First-principles data

| Crystal | Space group | Case | Method | Result | experiment |
|---|---|---|---|---|---|
| SbAsN2O2 | P1 | - | PBE0 | mixing enthalpy with respect to Cc SbNO and Cc AsNO -8.895 meV/atom | - |
| Au3Cu | Pm-3m | -2% biaxial strain in the (110) plane | EAM (force field) | mean atomic volume 15.2 Å^3/atom | unstrained Au3Cu (Pm-3m): volume = 17.07 Å³/atom (diffraction) |
| Co2FeMnNi6 | Pm | - | DFT-PBEsol | mean atomic volume 10.5 Å^3/atom | - |
| Cu2HfP2 | P-3m1 | - | HSE03 | calculated bandgap 0.00 eV | - |
| AlB4Cd | Immm | on the lattice of MgAlB4 | DFT (r2SCAN) | room-temperature resistivity 4.2 μΩ cm | - |
| IrSrZn2 | R3m | -1.5% biaxial strain in the (0001) plane | SG4 | lowest ω_opt(Γ) (< 0 if imaginary) 68.38 cm^-1 | - |
| AlY | Cmcm | - | DFT (LDA) | density of states within about 0.2 eV of the Fermi energy 1.186 states/eV per atom; average vF 2.669 10⁵ m/s | - |
| CGeSi3Sn5 | Cm | at 0.5 GPa | DFT-PBEsol | lowest ω_opt(Γ) (< 0 if imaginary) 49.02 cm^-1 | - |
| NiC2N2S2 | P-1 | - | rVV10 | density ρ 2.593 g cm⁻³; mean nearest-neighbour (NN) spacing 1.423 Å; a 3.669 Å; lattice constant b 5.543 Å; lattice parameter c 6.077 Å; average distance from the Ni site to its 2 nearest neighbors 1.948 Å | - |
| AlNZr2 | R-3m | - | PET-OMAD-S (machine-learned potential) | elastic constant C44 76.55 GPa; polycrystalline Poisson's ratio ν (Hill average) 0.261; polycrystalline longitudinal sound velocity 6.318 km s⁻¹; isotropic aggregate VS 3.594 km s⁻¹; θD^el 471.2 K | - |
| BCNa | P6_3/mmc | +3% biaxial strain in the (0001) plane | r2SCAN+D3(BJ)-ATM | mean atomic volume 9.9 Å^3/atom | - |
| BCl2CsO3Zn2 | R32 | -1.5% biaxial strain in the (0001) plane | hybrid DFT (HSE06) | calculated smallest valence-to-conduction band gap at the same k-point 5.953 eV; strain energy per atom 3.249 meV/atom; average in-plane normal stress (+ tensile, − compressive) -1.475 GPa | - |